DFT results

GGA-PBEsol predicts that InGaAl2Se6 (R3) (+1% uniaxial strain along [11-20]) has a calculated smallest valence-to-conduction band gap at the same k-point of 0.330 eV.
PBE+D3 predicts that BiSb3Se4Te2 (Pm) (+3% biaxial strain in the (001) plane, other dimensions held) has a calculated smallest valence-to-conduction band gap at the same k-point of 0.334 eV.
GW (G0W0@PBE) predicts that B1 strontium monoxide has a calculated smallest valence-to-conduction band gap at the same k-point of 5.046 eV. In experiments on it, the smallest direct gap is 5.79 eV (NaCl structure, 2 K, at X).
revPBE predicts that LaScBi2O6 (R3) has a calculated smallest valence-to-conduction band gap at the same k-point of 3.223 eV.
PW91 gives InGaN2 (R-3m) (on the lattice of InAlN2) a calculated smallest valence-to-conduction band gap at the same k-point of 0.766 eV. Experiment gives In0.5Ga0.5N (alloy, wurtzite, P63mc) a band gap of 1.75 eV (film, 295 K, optical absorption).
r2SCAN meta-GGA predicts that MgZnGe2O6 (Cm) has a calculated smallest valence-to-conduction band gap at the same k-point of 1.085 eV.
PBE0@PBE gives Ga2AlAs3 (Imm2) (-1% biaxial strain in the (001) plane) a calculated smallest valence-to-conduction band gap at the same k-point of 2.390 eV.
HSE06 hybrid DFT predicts that GeSi4 (R3m) (+2% biaxial strain in the (10-10) plane) has a calculated smallest valence-to-conduction band gap at the same k-point of 1.853 eV.
HSE06@PBE gives Li2LuCl5 (I4/m) a calculated smallest valence-to-conduction band gap at the same k-point of 6.506 eV.
DFT-LDA gives InGa2AlSb4 (Cm) (at 1.5 GPa) (remark: doubtful: the gap is so narrow that the bands may be crossed or inverted) a calculated smallest valence-to-conduction band gap at the same k-point of 0.031 eV.
HSEsol gives a 2D sheet of GeSc2SeTe3 (+0.5% biaxial strain in its plane) a calculated smallest valence-to-conduction band gap at the same k-point of 0.952 eV.
PBE0 predicts that ScAlN2 (P-3m1) (+1.5% biaxial strain in the (0001) plane) has a calculated smallest valence-to-conduction band gap at the same k-point of 3.371 eV.
HSE06 hybrid DFT predicts that a 2D sheet of ZrSn3S8 has a calculated smallest valence-to-conduction band gap at the same k-point of 2.082 eV.
HSE06 hybrid DFT predicts that ZrPtS2Se2 (P3m1) (+1.5% shear strain between [0001] and [1-100]) has a calculated smallest valence-to-conduction band gap at the same k-point of 1.186 eV.
PBE0@PBE predicts that Ge2SiN4 (Imma) has a calculated smallest valence-to-conduction band gap at the same k-point of 4.330 eV.
HSE06@PBE gives CaGaGeH (P3m1) (+1% biaxial strain in the (0001) plane) a calculated smallest valence-to-conduction band gap at the same k-point of 1.145 eV.